We ran MACE-MPA-0 (machine-learned potential) on Mo2TiN3 (space group P-6m2, no. 187) and found that its arithmetic mean of the Voigt and Reuss shear moduli is 174.7 GPa, its E_VRH is 451.9 GPa, its C11 is 582.7 GPa, its C12 is 232.1 GPa, its C13 is 235.6 GPa and its C33 is 716.8 GPa. We ran PBE+D3 on ordered GaP0.4As0.6 (space group R3m, no. 160) and found that its formation energy per atom is -0.4 eV atom⁻¹. When a 2D sheet of C (in-plane strain: +1.2%, biaxial) is calculated with LDA, the calculated E_gap is 0.0 eV. When rhombohedral KAsF6 (space group R-3, no. 148) (+3% strain applied along the [11-20] axis) is calculated with PBE (remark: without LO-TO splitting), the highest phonon wavenumber at q = 0 (without LO–TO splitting) is 641 cm^-1. Experimentally, unstrained KAsF6 (R-3) has a highest zone-centre phonon of 703 cm⁻¹ (powder, infrared absorption). When cubic SrRuO3 (space group Pm-3m) is calculated with SCAN, the electronic DOS g(EF) is 0.199 states/eV per atom, the spin polarisation of the electronic states near the Fermi level is -98.41 % and the largest atomic spin magnetic moment is 1.361 μB. In the lab, SrRuO3 (perovskite, Pnma) shows an ordered moment of 1.4 μB (for Ru, neutron diffraction). We ran PBE on MnGe3Te4 (space group Cmmm, no. 65) (remark: doubtful) and found that its electronic DOS in a window of about ±0.2 eV centered on the Fermi energy is 0.047 states/eV per atom and its spin polarisation of the electronic states near the Fermi level is 54.13 %. When ordered In0.8Ga0.2P0.8As0.2 (space group Cm, no. 8) (+2% (001) biaxial strain, out-of-plane dimension fixed) is calculated with PBEsol, the strain energy is 8.728 meV atom⁻¹ and the ⟨σ∥⟩ (tension positive) is 2.758 GPa. When SnInSc6C2 (space group Fm-3m, no. 225) (-1% strain applied along the [110] axis) is calculated with PBE, the cell volume per atom is 19 Å³ per atom. When GeSSe (space group P3m1, no. 156) (lattice parameters set to SnSSe values) is calculated with optB88-vdW (remark: without LO-TO splitting), the highest phonon wavenumber at q = 0 (without LO–TO splitting) is 283 cm^-1. When a 2D sheet of ordered WS1.5Se0.5 (uniaxial Δa/a0 = +1.5%, with a the shortest lattice vector) is calculated with GFN1-xTB (tight binding) (remark: doubtful), the directionally averaged hole effective mass (harmonic mean) is 0.705 mₑ. When InAl2Sb3 (space group P3m1) is calculated with PBE, the calculated lowest direct band-gap energy E_dir is 0.440 eV. When Ti2BiLiO6 (space group Pmm2, no. 25) (-1.2% strain applied along the [100] axis) is calculated with PBE (remark: doubtful), the directionally averaged hole effective mass (harmonic mean) is 1.784 mₑ. When LiSb2 (space group Pa-3) is calculated with PBE, the formation energy per atom is 0.1 eV atom⁻¹. When Ag8MnO6 (space group R-3) is calculated with PBE+U, the calculated band gap on the k-point mesh, which may exceed the true gap (0 if below 0.1 eV) is 0.00 eV. When ordered Ge0.125Si0.875 (space group I-42m, no. 121) is calculated with GFN1-xTB (tight binding), the cell volume per atom is 22 Å³ per atom. We ran PBE on ordered ScGa0.5Al0.5O3 (space group R3, no. 146) (remark: without LO-TO splitting) and found that its highest phonon wavenumber at q = 0 (without LO–TO splitting) is 648 cm^-1. We ran MACE-MPA-0 (machine-learned potential) on ordered Hf0.5Zr0.5GeO4 (space group I-4, no. 82) and found that its cell volume per atom is 11 Å³ per atom. We ran optB88-vdW on Co2Hf (space group Fd-3m, no. 227) and found that its net spin moment is 0.1 μ_B/atom. We ran HSE06 on ordered Ga0.25Al0.75N (space group Pmm2, no. 25) and found that its calculated lowest direct band-gap energy E_dir is 3.940 eV. Experimentally, Ga0.25Al0.75N (alloy, wurtzite, P63mc) has a band gap of 5.25 eV (film, 300 K, deep-UV photoluminescence). We ran PBEsol on RhRu5 (space group Pmm2, no. 25) (+3% strain applied along the [100] axis) and found that its calculated E_gap is 0.0 eV. When Zn6K2O7 (space group P42/mnm, no. 136) (biaxial ε∥ = +0.75%, (100) plane) is calculated with HSE06, the calculated E_gap is 2.5 eV. We ran r²SCAN+D3(BJ) on zincblende GaN (+2.25% strain applied along the [001] axis) and found that its directionally averaged hole effective mass (harmonic mean) is 0.376 mₑ, its strain energy is 3.122 meV atom⁻¹ and its uniaxial stress (+ tensile, − compressive) is 4.062 GPa. Experiment gives unstrained GaN (phase not stated) a hole mass of 0.6 m_e (4 K). When FeLiOF2 (space group C2/c, no. 15) is calculated with PBE+U, the cell volume per atom is 11 Å³ per atom. We ran CHGNet 0.3.0 (machine-learned potential) on PbSnBa2O6 (space group Fm-3m, no. 225) (biaxial ε∥ = -0.8%, (110) plane) and found that its strain energy is 1.122 meV atom⁻¹ and its ⟨σ∥⟩ (tension positive) is -1.443 GPa.